Computed values

With DFT (PBEsol), we obtain for a neutral Al_Y center in trigonal Al3N6Sc2Y (P-3m1) (48-atom cell, chemical potentials of the pure elements) a formation energy of 1.01 eV.
With DFT-LDA, we obtain for Cu substituting for Si in Fe5Si3 (P63/mcm) (1 in 12) an average DOS within approximately ±0.4 eV of the Fermi level of 0.919 states/eV per atom, a spin polarization near EF of -47.16 %, a total spin magnetic moment of the cell of 34.04 Bohr magnetons and a largest local spin magnetic moment μ_spin of 2.363 Bohr magnetons.
With HSE06 hybrid DFT, we obtain for a (100)-oriented orthorhombic CuK2S4V surface (Fddd) (6.7 Å thick layer) a theoretical band gap of 0.36 eV.
With Stillinger-Weber (force field), we obtain for trigonal ordered Zn0.9375Cd0.0625S0.625Te0.375 (P3m1) (intermediate pair) an energy of the pair relative to the two isolated defects of -0.068 eV.
With r2SCAN meta-GGA, we obtain for La3Cu2Al3 (P21/m) an average DOS within approximately ±0.4 eV of the Fermi level of 0.682 states/eV per atom.
With DFT (PBEsol), we obtain for the (100) surface of Tl3ClBr2 (Immm) (11.5 Å film) an electron affinity (EA) of 3.39 eV.
With GAM, we obtain for the (100) surface of Ni5In (Cmmm) (7.3 Å film) an average DOS within approximately ±0.2 eV of the Fermi level of 1.615 states/eV per atom, a spin polarization near EF of -73.48 % and a largest local spin magnetic moment μ_spin of 0.607 Bohr magnetons.
Calculations on CaAlSiO4F (C2/c) with r2SCAN meta-GGA yield a unit-cell edge length a of 6.445 Å, a b lattice parameter of 8.503 Å and a cell length c of 6.923 Å. In the lab, CaAlSiO4F (C2/c) shows a = 6.435 Å (single crystal, single-crystal synchrotron XRD, on the paper's own axes).